Computed values

HSE run on rhombohedral AgLaSeTe (space group R-3m) finished: calculated band gap = 2.06 eV
GGA-PBEsol run on SrNiS2O (space group Cmcm) finished: calculated band gap = 0.00 eV
DFT-LDA run on tetragonal NbKO3, under +1.8% shear between [110] and [001] (remark: doubtful: the cells may differ in a second way, such as a distortion that only some of them made, so their differences needn't come from the stated change) finished: me* = 0.40 m_e
r2SCAN+D3(BJ) run on coronene (C24H12), at a pressure of 1 GPa (remark: without LO-TO splitting) finished: highest optical phonon frequency at Γ = 3219 1/cm
GGA-PBEsol run on monoclinic In2Au3Co3 (space group Pm) finished: a-axis length = 4.858 Å, lattice constant b = 4.492 Å, cell length c = 5.608 Å, ρ = 13.54 g/cm³, average nearest-neighbor distance = 2.663 Å, cell angle beta (conventional cell) = 91.75 °
TPSS run on rhombohedral NbTaCN (space group R-3m), uniaxial strain ∥ [0001]: +3.6% finished: DOS within ~0.2 eV of EF = 0.288 states/eV per atom
GGA-PBEsol run on Ca3NiMnO6 (space group R-3c) (remark: not the ground state) finished: volume = 11.2 Å^3/atom
B3LYP run on hexagonal BiNaCs2 (space group P6_3/mmc) finished: calculated band gap = 0.97 eV
r²SCAN run on tetragonal ZnEuSbF (space group P4/nmm) finished: formation energy from the elements = -1.93 eV per atom
rVV10 run on monoclinic Sb2AsS2 (space group C2/m), +2.25% isotropic strain within the (001) plane finished: volume = 26.3 Å^3/atom [lab value: unstrained Sb2AsS2 (C2/m): volume = 24.04 Å³/atom (diffraction)]
r²SCAN run on monoclinic Al5InP2Sb4 (space group Cm) finished: formation energy from the elements = -0.32 eV per atom
GGA-PBEsol run on rhombohedral SnNi6Ca2C (space group R-3m), +1.2% isotropic strain within the (0001) plane finished: calculated band gap = 0.00 eV
EAM (force field) run on WMoPd4 (space group P4/mmm), +4.5% shear strain between [001] and [110] finished: strain energy = 5.161 meV per atom, σ_shear = 2.342 GPa
r2SCAN+rVV10 run on trigonal SnVTa2Se8 (space group P3m1), uniaxial strain ∥ [11-20]: -3% finished: net magnetic moment μ = 0.10 μB per atom
SCAN+rVV10 run on rhombohedral Co8WTa3 (space group R3m), spin-unpolarized finished: DOS within ~0.4 eV of EF = 1.373 states/eV per atom
GGA-PBEsol run on cubic CoRb2F6 (space group Fm-3m), [001] axis strained by -3.6%, remaining dimensions unchanged finished: DOS within ~0.2 eV of EF = 0.889 states/eV per atom, spin polarization near the Fermi level = -100 %, maximum spin magnetic moment on a single atom = 0.774 μB
GFN1-xTB (tight binding) run on orthorhombic C3Si (space group Pmma), +4.5% isotropic strain within the (001) plane finished: volume = 8.7 Å^3/atom
HSE run on orthorhombic YPb3Te4 (space group Cmmm) finished: formation energy from the elements = -0.70 eV per atom
r2SCAN+D3(BJ) run on monoclinic C6H4N2O (space group P2_1/c), at a pressure of 1 GPa finished: volume = 9.6 Å^3/atom [lab value: C6H4N2O (P21/c) at ambient pressure: volume = 10.66 Å³/atom (295 K, diffraction)]
MACE-MPA-0 (machine-learned potential) run on orthorhombic ZrInN2 (space group Imma) finished: VRH shear modulus G = 62.15 GPa, VRH-averaged elastic modulus E = 164.1 GPa, highest zone-center phonon frequency of the computed cell = 380.7 1/cm, total-energy difference E − E(ordered P4/mmm) = 32.76 meV per atom, Voigt-Reuss-Hill Poisson ratio ν_VRH = 0.320, longitudinal sound velocity vl (polycrystalline) = 5.566 km/s
HSE run on tetragonal Ni2RuAgC (space group P4/mmm) finished: volume = 11.7 Å^3/atom
HSE run on Cd3In (space group Pm-3m) finished: DOS within ~0.2 eV of EF = 0.294 states/eV per atom, average band velocity magnitude at EF = 16.29 10⁵ m/s
HSE run on rhombohedral CrAgTe2 (space group R-3m) finished: net magnetic moment μ = 0.75 μB per atom
PBEsol+D3(BJ) run on orthorhombic K2S3 (space group Cmc2_1), uniaxial strain ∥ [100]: +0.8% finished: calculated band gap = 1.21 eV
rVV10 run on monoclinic C4Cl6 (space group C2/m), at a pressure of 3 GPa finished: reciprocal of the direction-averaged inverse hole effective mass = 1.317 m_e
PET-OMat-S (machine-learned potential) run on trigonal CuHgBrI (space group P3m1) finished: lowest ω_opt(Γ) (< 0 if imaginary) = 12.80 1/cm
PET-OMat-S (machine-learned potential) run on rhombohedral AlCuSeTe (space group R3m) finished: compression modulus = 52 GPa
Stillinger-Weber (force field) run on rhombohedral Hg7S5SeTe (space group R3m) finished: elastic constant C44 = 19.11 GPa, Voigt-Reuss-Hill Poisson ratio ν_VRH = 0.349, longitudinal sound velocity vl (polycrystalline) = 3.341 km/s, polycrystalline shear wave velocity = 1.608 km/s, Debye temperature (elastic) = 180.4 K
SevenNet-l3i5 (machine-learned potential) run on KU2Te6 (space group Immm), +0.75% uniaxial strain along [001] finished: volume = 34.5 Å^3/atom
HSE run on wakefieldite (VYO4) finished: calculated band gap = 4.56 eV [lab value: optical gap = 4.0 eV (absorption edge, approximate)]
GGA-PBEsol run on tetragonal CdNiPt4 (space group P4/mmm) finished: DOS within ~0.2 eV of EF = 0.925 states/eV per atom, maximum spin magnetic moment on a single atom = 0.766 μB
HSE run on tetragonal Zn4RbAs3 (space group P4/mmm), -0.5% isotropic strain within the (001) plane finished: calculated band gap = 0.72 eV [lab value: unstrained Zn4RbAs3 (P4/mmm): band gap = 0.58 eV (polycrystal, Arrhenius fit of intrinsic resistivity above 595 K)]